{"formula": "tetragonal CsAuCl3 perovskite", "xc": "r²SCAN with spin-orbit coupling", "spin splitting at the top of the valence band with the r2SCAN meta-GGA [meV]": 0.000, "r2SCAN-calculated Rashba SOC parameter α of the VB edge [eV Å]": 0.00, "CBM spin splitting (r2SCAN) [meV]": 0.000, "CBM Rashba splitting parameter calculated with r²SCAN [eV Å]": 0.00, "r2SCAN VBM valley splitting [meV]": 0.000}
{"formula": "LiNi3O4", "sg": "Pm-3m", "xc": "r2SCAN meta-GGA", "enthalpy of formation [eV atom⁻¹]": -1.29}
{"formula": "HgIBr", "sg": "Pmmn, #59", "xc": "HSE06 hybrid DFT", "computed smallest direct band-gap energy E_g,dir [eV]": 1.95, "expt.": "HgIBr (alloy, Cmc21): band gap = 2.7 eV (approximate absorption edge from UV-vis diffuse reflectance)"}
{"formula": "CaNiPF", "sg": "P4/nmm, #129", "xc": "r2SCAN meta-GGA", "magnetic moment [μB/atom]": 0.00}
{"formula": "BeO", "sg": "Pnnm, #58", "case": "temperature: 300, bands: hse06, carriers: holes, doping: 19", "xc": "phonons at Γ and the response to a field (r²SCAN)", "static relative permittivity supplied to AMSET": 6.9, "effective phonon energy for polar optical scattering [meV]": 136}
{"formula": "Cs3Ag3Sb2", "sg": "R-3m", "case": "gap: HSE06, wavelength: 589, thickness: 500", "xc": "DFT (PBE)", "computed Kane energy at the minimum direct band gap [eV]": 0.69}
{"formula": "Tl2AcAgTe3", "sg": "R3m, #160", "xc": "r²SCAN+rVV10", "static relative permittivity": 19.4}
{"formula": "Zr4GeP3", "sg": "Pm-3m, #221", "xc": "r²SCAN, for the best-conducting or the mean polarisation", "first plasmon energy E_p (best-conducting or mean polarisation) [eV]": 18.63}
{"formula": "LaOsIr2Al2", "sg": "Cmmm", "xc": "r2SCAN meta-GGA", "remark": "the magnetic order is undecided", "highest magnetic moment on any atom [μB]": 0.32, "saturation magnetic polarisation J_s [T]": 0.00, "spin polarization ratio at the Fermi energy (absolute value) [%]": 0.0, "energetic preference for ferromagnetism over the lowest-lying alternative ordering [meV per magnetic atom]": -3}
{"formula": "SrMg2Bi2", "sg": "P-3m1, #164", "xc": "r2SCAN meta-GGA", "computed E_g [eV]": 1.11}
{"formula": "B4P4N4Se3", "sg": "C2/m, #12", "xc": "HSE06 hybrid DFT", "computed E_g [eV]": 2.76}
{"formula": "Ta6Cu4Ga3", "sg": "Pnma", "xc": "r2SCAN meta-GGA", "cell volume per atom [Å³ per atom]": 14.9}
{"formula": "Mg4V3O10(AsO4)", "sg": "Cm, #8", "xc": "r2SCAN meta-GGA", "computed E_g [eV]": 3.04}
{"formula": "double perovskite Sr2HoSbO6", "xc": "r2SCAN meta-GGA", "largest eigenvalue of κ_lat (r2SCAN, phonon BTE, T = 300 K) [W m-1 K-1]": 3.73, "cutoff MFP giving half of the total lattice thermal conductivity at 300 K by the BTE with the r2SCAN meta-GGA [nm]": 32.2, "average LTC at 300 K excluding isotope scattering, from r2SCAN Boltzmann transport calculations [W m-1 K-1]": 3.53, "τ_4ph⁻¹/τ_tot⁻¹ for heat-carrying modes (r2SCAN-BTE, T = 300 K) [%]": 9}
{"formula": "AuAlS2", "sg": "Ibam", "xc": "HSE06 hybrid DFT", "computed E_g [eV]": 2.10}
{"formula": "PbSeO4", "sg": "Pmn21, #31", "xc": "at 0 K, r²SCAN", "maximum r_ij^S [pm/V]": 6.86, "maximum clamped electro-optic figure of merit n³r [pm/V]": 46.9, "maximum clamped EO figure of merit n³r/ε_r (ε_r in the field direction) [pm/V]": 2.70}
{"formula": "CaNi2Ge2", "sg": "I4/mmm, #139", "xc": "r2SCAN meta-GGA", "electrical resistivity of a square nanowire 8 nm wide at 300 K (r2SCAN) [μΩ·cm]": 26.6}
{"formula": "KNaCl2", "sg": "Pmmn", "xc": "r²SCAN+rVV10", "cell volume per atom [Å³ per atom]": 26.1}
{"formula": "AsPSe3", "sg": "P3", "xc": "r2SCAN meta-GGA", "cell volume per atom [Å³ per atom]": 25.3}
{"formula": "KSn3As3", "sg": "Pnma, #62", "xc": "r²SCAN+rVV10", "cell volume per atom [Å³ per atom]": 29.0}
{"formula": "Cd4Tl3", "sg": "R-3m, #166", "xc": "r2SCAN meta-GGA", "enthalpy of formation [eV atom⁻¹]": 0.04}
{"formula": "La2MgZrO6", "sg": "R-3, #148", "xc": "r2SCAN meta-GGA", "magnetic moment [μB/atom]": 0.00}
{"formula": "Na2MgSnS4", "sg": "P2/m", "xc": "the Wannier-Mott model (on r²SCAN's masses and permittivity)", "remark": "by the Wannier-Mott model", "computed electron–hole binding energy counted in the optical gap E_opt [eV]": 0.10}
{"formula": "Hf2Si", "sg": "I4/mcm", "xc": "r2SCAN meta-GGA", "electrical resistivity of a square nanowire 8 nm wide at 300 K (r2SCAN) [μΩ·cm]": 21.6}
{"formula": "LaRh3Ga2", "sg": "P6/mmm", "xc": "DFT (PBE)", "minimum plasma frequency over all directions [eV]": 3.30, "maximum directional plasma frequency ω_p,max [eV]": 7.43, "rms Fermi velocity [10⁵ m/s]": 5.33, "ρλ product [10⁻¹⁶ Ω m²]": 11.6, "resistivity–mean free path product along the most favorable axis [10⁻¹⁶ Ω m²]": 5.8, "resistivity × electron MFP, worst axis [10⁻¹⁶ Ω m²]": 23.2}
{"formula": "KCuP", "sg": "P63/mmc, #194", "xc": "r2SCAN meta-GGA", "magnetic moment [μB/atom]": 0.00}
{"formula": "Nb2ReTc", "sg": "Fm-3m", "xc": "r2SCAN meta-GGA", "magnetic moment [μB/atom]": 0.00}
{"formula": "BaHf2Se4", "sg": "C2/m", "xc": "r²SCAN+rVV10", "magnetic moment [μB/atom]": 0.00}
{"formula": "langasite-type Ba3Ga3NbSi2O14", "xc": "r²SCAN with independent particles and HSE06's gap, at 589 nm", "double refraction at 589 nm (if that is longer than the direct-gap wavelength)": 0.042, "real part of the refractive index at 589 nm (provided the direct gap exceeds the photon energy)": 1.83}
{"formula": "Ti3O4", "sg": "I4/mmm, #139", "xc": "r2SCAN meta-GGA", "D_calc [g/cm^3]": 4.97, "ΔE vs. competing phases [meV atom⁻¹]": 40, "atomization energy per atom [eV atom⁻¹]": 6.65, "density of states at the Fermi level [per eV per atom]": 0.30}
{"formula": "half-Heusler MgAuSn", "sg": "F-43m", "xc": "r2SCAN meta-GGA", "D_calc [g/cm^3]": 8.46, "ΔE vs. competing phases [meV atom⁻¹]": -66, "atomization energy per atom [eV atom⁻¹]": 3.27, "density of states at the Fermi level [per eV per atom]": 0.33}
{"formula": "L1₁-ordered PtCu", "xc": "r2SCAN meta-GGA", "D_calc [g/cm^3]": 15.68, "ΔE vs. competing phases [meV atom⁻¹]": -21, "density of states at the Fermi level [per eV per atom]": 0.37, "expt.": "PtCu (rhombohedral mineral, R-3m): density = 15.63 g/cm³ (calculated from X-ray cell)"}